DFT results

At the HSE06 level, ScSbSe3 in P21/m shows a calculated smallest direct gap of 1.483 eV. According to SCAN0, SnTlScBr6 in P312 (+1.5% uniaxial strain along [1-100], other dimensions held) has a calculated smallest direct gap of 4.626 eV. When Ni3Sn (P63/mmc) is measured, the resistivity is 6.5 μΩ cm (single crystal, 300 K, resistivity with current along c). According to PBEsol, Ni3Sn in I4/mmm has a resistivity from phonons at 300 K (in the basal plane) of 9.538 μΩ cm, a resistivity from phonons at 300 K (along c) of 4.773 μΩ cm, an electron-phonon coupling constant λ of 0.141 and an electrons' mean free path at 300 K of 13.61 nm. According to HSE06, GaNbO4 in P2/c (remark: doubtful: it includes the strain energy of another functional's geometry) has an energy relative to the C2/m structure of 23.58 meV/atom. According to r²SCAN, ZnTi4C2P in P-6m2 has a density of 4.912 g/cm³, a mean distance to the nearest neighbour of 2.269 Å, a lattice constant a of 3.119 Å, a lattice constant c of 12.51 Å and a mean distance from the Ti site to its 3 nearest neighbours of 2.141 Å. At the PBEsol+DMFT level, RuIrW2 in I4/mmm shows a largest lasting moment of a d shell in the paramagnet of 0.084 μB, a largest instantaneous moment of a d shell of 1.518 μB and a mass enhancement of the quasiparticles of 1.050. According to PBEsol, InZnLa4 in P4/mmm has a density of states within about 0.2 eV of the Fermi level of 1.289 states/eV per atom, a shear modulus (Hill average) of 15.36 GPa, a Young's modulus (Hill average) of 40.32 GPa, an elastic constant C11 of 56.74 GPa, an elastic constant C12 of 37.68 GPa and an elastic constant C13 of 29.90 GPa. At the LDA level, Al4Ga3ZnSr2 in P-4m2 shows a volume of 20 Å³/atom.